First-principles data

| compound | symmetry | experimental value | method | result |
|---|---|---|---|---|
| Cl<sub>3</sub>La<sub>2</sub>N | Ibam | - | r²SCAN | B<sub>0</sub> 46 GPa |
| MgPtSn<sub>2</sub> | Cmcm | - | r²SCAN | 11 component of the elastic stiffness tensor in Voigt notation 138 GPa; 12 component of the elastic stiffness tensor in Voigt notation 67.1 GPa; 13 component of the elastic stiffness tensor in Voigt notation 60.6 GPa; 22 component of the elastic stiffness tensor in Voigt notation 144 GPa; 23 component of the elastic stiffness tensor in Voigt notation 60.7 GPa; 33 component of the elastic stiffness tensor in Voigt notation 135 GPa |
| Ag<sub>4</sub>BaF<sub>12</sub> | Im-3m | - | r²SCAN | B<sub>0</sub> 79 GPa |
| HfRhRuTi | F-43m | - | r²SCAN | bare conduction-electron plasma energy E<sub>p</sub> 4.65 eV; lowest plasmon excitation energy 12.55 eV; total solar absorptance of an opaque surface 44 %; light transmittance τ<sub>v</sub> of a 10 nm layer 29 %; avg. Im ε<sub>inter</sub> for λ from 800 to 2500 nm 29 |
| Al<sub>7</sub>Ta | Fm-3m | - | r²SCAN | volume 16.0 Å³/atom |
| AlBaCu<sub>2</sub> | P6<sub>3</sub>/mmc | - | r²SCAN | volume 23.0 Å³/atom |
| CoIrLa<sub>8</sub>Pd<sub>2</sub> | P2/m | - | r²SCAN | ⟨q<sub>Bader</sub>⟩(La) 1.03 e; ⟨q<sub>Bader</sub>⟩(Co) -1.88 e; ⟨q<sub>Bader</sub>⟩(Ir) -2.35 e; ⟨q<sub>Bader</sub>⟩(Pd) -1.99 e |
| K2PmBiSe4 | P2/m | - | r²SCAN+rVV10 | volume 30.0 Å³/atom |
| Ba<sub>3</sub>Nb<sub>2</sub>O<sub>9</sub>Sc | P-3m1 | - | r²SCAN | net magnetization 0.00 Bohr magnetons per atom |
| Pd<sub>3</sub>Sc<sub>2</sub>Si<sub>2</sub> | Pbam | - | r²SCAN | modulus of elasticity in shear 77.1 GPa; Young's modulus E 197 GPa; Poisson ratio 0.28; theoretical density 6.85 g cm⁻³; incompressibility K 147 GPa; universal anisotropic index 0.20 |
| AgP<sub>3</sub>Se<sub>6</sub> | C2 | - | r²SCAN+rVV10 | avg. Bader vol. (Ag) 19.7 Å³; avg. Bader vol. (P) 15.4 Å³; avg. Bader vol. (Se) 28.8 Å³ |
| Ge<sub>2</sub>Li<sub>4</sub>N<sub>6</sub>Sr<sub>3</sub> | C2/m | - | r²SCAN | 44 component of the elastic stiffness tensor in Voigt notation 52.8 GPa; 55 component of the elastic stiffness tensor in Voigt notation 72.7 GPa; 66 component of the elastic stiffness tensor in Voigt notation 71.9 GPa; 15 component of the elastic stiffness tensor in Voigt notation -4.6 GPa; 25 component of the elastic stiffness tensor in Voigt notation -5.4 GPa; 35 component of the elastic stiffness tensor in Voigt notation -16.1 GPa |
| tantalum dioxide fluoride | Cc | TaO2F (Pm-3m): optical gap = 4.1 eV (powder, diffuse reflectance); TaO2F (perovskite-type with empty A site, Pm-3m): band gap = 4.1 eV (powder, diffuse reflectance) | HSE | calculated smallest valence-to-conduction band separation at the same k-point 4.32 eV; calculated band gap including spin-orbit coupling 4.20 eV; calculated minimum direct band gap with spin-orbit coupling 4.20 eV |
| TiNi4Pt | P6/mmm | - | r²SCAN | density of states at the Fermi energy 0.60 per eV per atom |
| GaMg<sub>2</sub>Y<sub>3</sub> | P-3m1 | - | r²SCAN | shortest Y–Mg bond length 3.17 Å; shortest Y–Ga bond length 3.18 Å |
| C<sub>24</sub>H<sub>16</sub>N<sub>2</sub> | P-1 | - | r²SCAN+rVV10 | m* of holes at 11° from the c-axis 0.87 m_e; effective mass of holes in a direction inclined at 6° to [1−10] 6.0 m_e; effective mass of holes in a direction inclined at 17° to [110] 25 m_e |